| Formula | Symmetry | System | experiment | Theory | Result |
|---|---|---|---|---|---|
| Cu2CdSnTe4 | I-42m | - | - | GW (G₀W₀@r2SCAN) | calculated electronic band gap 0.29 eV |
| AgBC4N4 | P-43m | - | - | DFT (r2SCAN) | lowest optical phonon frequency at Γ (imaginary shown as negative) 36.18 cm-1 |
| AgBS2 | C2/c | biaxially strained by -3% in the (001) plane | - | HSE06+D3 | calculated E_g^dir 2.953 eV; strain energy 10.78 meV per atom; mean in-plane normal stress in the tension-positive convention -2.916 GPa |
| BiN2F5 | Immm | applied [010]–[100] shear of +1.2% | - | rVV10 | lowest optical phonon frequency at Γ (imaginary shown as negative) 39.33 cm-1 |
| InGaBAlP4 | Pm | - | - | hybrid DFT (HSE06) | lowest optical phonon frequency at Γ (imaginary shown as negative) 68.33 cm-1 |
| In2AlAs2Bi | Imm2 | on the lattice of In2AlAs2Sb | - | rVV10 | calculated electronic band gap 0.00 eV |
| Ca2N2S | C2/c | uniaxially strained by +0.8% along [010] | - | DFT (PBEsol) | average volume per atom 16.9 Å3/atom |
| CoPt4Ni | P4/mmm | +1.5% uniaxial strain along [100] | - | DFT (r2SCAN) | average volume per atom 14.0 Å3/atom |
| V2C | P-31m | - | V2C (Pbcn): volume = 10.99 Å³/atom (diffraction) | optPBE-vdW | average volume per atom 11.0 Å3/atom |
| SbB3P2As2 | P3m1 | - | - | DFT (PBEsol) | average volume per atom 15.4 Å3/atom |
| TaNbRh2In | Cmcm | - | - | DFT (r2SCAN) | formation energy per atom -0.44 eV atom⁻¹ |
| PdMn2Hf3 | P4/mmm | - | - | DFT (PBEsol) | density of states N(E) averaged over approximately E_F ± 0.2 eV 0.543 states/eV per atom; G_VRH 66.02 GPa; VRH Young's modulus 176.0 GPa; stiffness matrix element C11 314.3 GPa; stiffness matrix element C12 100.2 GPa; stiffness matrix element C13 115.5 GPa |
| Hg2Cd4Se2Te3S | C2 | - | - | hybrid DFT (HSE06) | average volume per atom 31.5 Å3/atom |
| SrCo2As2 | I4/mmm | - | - | SCAN | density of states N(E) averaged over approximately E_F ± 0.2 eV 0.513 states/eV per atom; spin polarisation near the Fermi level 21.80 %; largest single-site spin moment (m_max) 0.678 Bohr magnetons |
| ZnPb3Se2Te2 | Amm2 | - | - | DFT-LDA | orientationally averaged effective hole mass (harmonic average) 0.406 m_0; G_VRH 19.37 GPa; VRH Young's modulus 50.39 GPa; Poisson's ratio (Voigt–Reuss–Hill average) 0.301; longitudinal acoustic velocity (polycrystalline average) 2.932 km s⁻¹; speed of sound (shear waves, polycrystal) 1.565 km s⁻¹ |
| PtRh3La2 | R-3m | - | - | hybrid DFT (HSE06) | compression modulus 151 GPa |